## cubic Ag$_{2}$O
DFT (r2SCAN) results
a-axis length: 4.754 Å
density: 7.164 g/cm³
average nearest-neighbor distance: 2.058 Å
mean nearest-neighbour (NN) distance of silver for a coordination number of 2: 2.058 Å
observed: a = 4.72 Å (cuprite), density 7.1 g/cm³ (293 to 298 K)

## Sb2Se2Te, sheet, two layers, turned 180°, Se over Se
r²SCAN+D3(BJ) results
a-axis length: 4.093 Å
average nearest-neighbor distance: 2.869 Å
thickness between the outermost atoms: 17.96 Å
spacing d between monolayer centers in the bilayer: 10.82 Å

## rock-salt CdS (Fm-3m)
DFT (r2SCAN) results
a-axis length: 5.460 Å
density: 5.896 g/cm³
average nearest-neighbor distance: 2.730 Å
mean nearest-neighbour (NN) distance of cadmium for a coordination number of 6: 2.730 Å
observed: a = 5.464 Å (powder); CdS (hexagonal, P63mc): density 4.824 g/cm³ (single crystal, 298 K)

## Bi$_{2}$Se$_{2}$Te, 2D form, double layer, interlayer rotation 180°, Se at the Bi top site
PBE+D3(BJ) results
a-axis length: 4.206 Å
average nearest-neighbor distance: 2.942 Å
thickness between the outermost atoms: 17.18 Å
spacing d between monolayer centers in the bilayer: 9.877 Å

## In2AsSb (P-4m2)
DFT (PBEsol) results
a-axis length: 4.465 Å
lattice parameter c: 6.299 Å
density: 5.636 g/cm³
average nearest-neighbor distance: 2.703 Å
mean nearest-neighbour (NN) distance of arsenic for a coordination number of 4: 2.673 Å

## PtAu (P$\bar{6}$m2, #187)
DFT (LDA) results
a-axis length: 2.765 Å
lattice parameter c: 4.760 Å
density: 20.66 g/cm³
average nearest-neighbor distance: 2.765 Å
mean nearest-neighbour (NN) distance of platinum for a coordination number of 12: 2.815 Å

## SbBiSeTe$_{2}$, 2D form, double layer, interlayer rotation 180°, Te–Te eclipsed across the interface
PBE+D3(BJ) results
a-axis length: 4.215 Å
average nearest-neighbor distance: 3.010 Å
thickness between the outermost atoms: 18.16 Å
spacing d between monolayer centers in the bilayer: 10.98 Å

## Zr2Br3Cl3 (P-62m)
PBE+D3(BJ) results
a-axis length: 6.572 Å
lattice parameter c: 6.098 Å
density: 3.847 g/cm³
average nearest-neighbor distance: 2.597 Å
mean nearest-neighbour (NN) distance of zirconium for a coordination number of 8: 2.724 Å

## Na2Bi2S3Se (Imm2)
DFT (PBE) results
a-axis length: 5.725 Å
b: 5.795 Å
lattice parameter c: 11.95 Å
density: 5.354 g/cm³
average nearest-neighbor distance: 2.838 Å
mean nearest-neighbour (NN) distance of bismuth for a coordination number of 6: 2.874 Å

## HfSe$_{2}$, 2D form
PBE+D3(BJ) results
a-axis length: 3.730 Å
average nearest-neighbor distance: 2.672 Å
thickness between the outermost atoms: 3.164 Å

## Ruddlesden–Popper Li$_{2}$SrNb$_{2}$O$_{7}$ (I4/mmm, #139)
DFT (PBEsol) results
a-axis length: 3.947 Å
lattice parameter c: 17.99 Å
density: 4.731 g/cm³
average nearest-neighbor distance: 2.026 Å
mean nearest-neighbour (NN) distance of niobium for a coordination number of 6: 1.980 Å
observed: a = 3.958, c = 18.011 Å (diffraction)

## Ga2SeS, sheet, two layers, parallel, S over Se
PBE+D3(BJ) results
a-axis length: 3.676 Å
average nearest-neighbor distance: 2.409 Å
thickness between the outermost atoms: 13.17 Å
spacing d between monolayer centers in the bilayer: 8.447 Å

## ε-Ti2N (P42/mnm)
DFT (PBE) results
a-axis length: 4.954 Å
lattice parameter c: 3.034 Å
density: 4.895 g/cm³
average nearest-neighbor distance: 2.080 Å
mean nearest-neighbour (NN) distance of titanium for a coordination number of 3: 2.080 Å
observed: a = 4.945, c = 3.034 Å (rutile), density 4.913 g/cm³ (X-ray density)

## SiTe$_{2}$, 2D form, parallel-stacked bilayer with Te directly above non-interfacial Te
PBE+D3(BJ) results
a-axis length: 3.746 Å
average nearest-neighbor distance: 2.709 Å
thickness between the outermost atoms: 9.859 Å
spacing d between monolayer centers in the bilayer: 6.596 Å

## C, sheet, two layers, parallel, C over a hollow
rev-vdW-DF2 results
a-axis length: 2.468 Å
average nearest-neighbor distance: 1.425 Å
thickness between the outermost atoms: 3.332 Å
spacing d between monolayer centers in the bilayer: 3.332 Å

## 3R-WS$_{2}$
PBE+D3(BJ) results
a-axis length: 3.157 Å
lattice parameter c: 18.11 Å
density: 7.904 g/cm³
average nearest-neighbor distance: 2.407 Å
mean nearest-neighbour (NN) distance of sulfur for a coordination number of 3: 2.407 Å
observed: a = 3.162, c = 18.35 Å (3R), density 7.73 g/cm³ (3R)